DFT results

1. rhombohedral HfSc₃Ru₆Ni₂ (R3m, #160): DFT (PBEsol) enthalpy of formation -0.39 eV atom⁻¹
2. C7H4BrNS (P21): r2SCAN+D3(BJ)-ATM enthalpy of formation 0.02 eV atom⁻¹
3. LuTaN2 (P63/mmc): DFT (r2SCAN) enthalpy of formation -1.74 eV atom⁻¹
4. rhombohedral NaRhCl₆ (R3̄, #148): SevenNet-l3i5 (machine-learned potential) enthalpy of formation -0.72 eV atom⁻¹
5. Zr4Cu4Si3Ge (Pm): r2SCAN+rVV10 enthalpy of formation -0.71 eV atom⁻¹
6. trigonal V₂Mo₂SeTe₇ (P3m1, #156): rev-vdW-DF2 enthalpy of formation -0.32 eV atom⁻¹
7. hexagonal Hf₂ZrMo₃N₆ (P6̄2m, #189): DFT (r2SCAN) enthalpy of formation -1.09 eV atom⁻¹
8. tetragonal GeCl₂F (I4/mmm, #139): PET-MAD-S 1.6 (machine-learned potential) enthalpy of formation -1.29 eV atom⁻¹
9. monoclinic GaIn₃As₂Sb₂ (Pm, #6): optB88-vdW (remark: doubtful: it includes the strain energy of another functional's geometry) enthalpy of formation -0.13 eV atom⁻¹
10. tetragonal GeS₂ (P4₁2₁2, #92): PBEsol+D3(BJ) (remark: doubtful: it includes the strain energy of another functional's geometry) enthalpy of formation -0.37 eV atom⁻¹; vs lab value: GeS2 (P21/c): formation enthalpy -125 kJ/mol, or -0.431 eV per atom (at 298 K, by fluorine bomb calorimetry)
11. rhombohedral AgLuTe₂ (R3̄m, #166): DFT (PBEsol) enthalpy of formation -0.74 eV atom⁻¹
12. trigonal MoCo₃Si₅ (P3m1, #156): DFT (PBEsol) enthalpy of formation -0.50 eV atom⁻¹
13. trigonal Nb₂TiGeC₄ (P3m1, #156): DFT (r2SCAN) enthalpy of formation -0.01 eV atom⁻¹
14. tetragonal FeGeAl (I4mm, #107): PET-OMat-S (machine-learned potential) enthalpy of formation -0.16 eV atom⁻¹
15. tetragonal RuNi₃Al₄ (P4/mmm, #123): SevenNet-0 (machine-learned potential) enthalpy of formation -0.71 eV atom⁻¹
16. rhombohedral Co₆Al (R3̄, #148): DFT (r2SCAN) enthalpy of formation -0.10 eV atom⁻¹
17. Hg5ZnS4TeSe (Pm): DFT (r2SCAN) (remark: doubtful) enthalpy of formation -0.28 eV atom⁻¹
18. triclinic C₁₀H₆Te₂ (P1̄, #2): rVV10 enthalpy of formation 0.11 eV atom⁻¹
19. orthorhombic ZrSc₂Pt₃In₃ (Amm2, #38): hybrid DFT (HSE06) enthalpy of formation -1.06 eV atom⁻¹
20. monoclinic Pb₃Cd₃SeTe₅ (Cm, #8): DFT (PBEsol) enthalpy of formation -0.32 eV atom⁻¹
21. Pt5Au (Cmmm): MACE-MPA-0 (machine-learned potential) enthalpy of formation 0.05 eV atom⁻¹
22. Ba2Ir2Al7In (P2/m): MACE-MPA-0 (machine-learned potential) enthalpy of formation -0.43 eV atom⁻¹
23. CdHg3Te4 (Amm2): DFT (r2SCAN) enthalpy of formation -0.28 eV atom⁻¹
24. tetragonal Ti₅MoSi₂ (P4̄m2, #115): DFT (PBEsol) enthalpy of formation -0.51 eV atom⁻¹